DFT results

DFT-LDA run on rhombohedral PbZnS2 (R3m) finished: volume = 24.7 Å3/atom
DFT (PBE) run on cubic NiCu2 (Fm-3m) finished: volume = 13.8 Å3/atom
r2SCAN meta-GGA run on orthorhombic SnSiO4 (C222_1) finished: volume = 16.1 Å3/atom
DFT (PBE) run on monoclinic BaSrCuO3 (C2/m), ordering with C2/m symmetry, 56% of pairs unlike finished: volume = 16.3 Å3/atom
SevenNet-0 (machine-learned potential) run on orthorhombic V3Ga (Cmmm) finished: volume = 13.9 Å3/atom
MACE-MPA-0 (machine-learned potential) run on orthorhombic BiSbSe3 (Pmc2_1) finished: volume = 30.4 Å3/atom
DFT (PBEsol) run on PbZnSSe (P3m1) finished: volume = 28.1 Å3/atom
SevenNet-l3i5 (machine-learned potential) run on inverse perovskite Ba3PbO finished: volume = 34.3 Å3/atom; vs expt.: volume = 32.54 Å³/atom (diffraction)
DFT (PBEsol) run on orthorhombic CrMoN2 (Pmm2) finished: volume = 8.9 Å3/atom
DFT (PBE) run on rock-salt SnSe finished: volume = 27.8 Å3/atom; vs expt.: volume = 27.27 Å³/atom (diffraction)
r2SCAN+D4 run on rhombohedral Sb2S3 (R-3m), -0.75% biaxial strain parallel to (0001) finished: volume = 24.2 Å3/atom; vs expt.: unstrained Sb2S3 (Pnma): volume = 24.36 Å³/atom (diffraction)
SCAN run on Mg4HfSiO8 (F-43m) finished: volume = 10.3 Å3/atom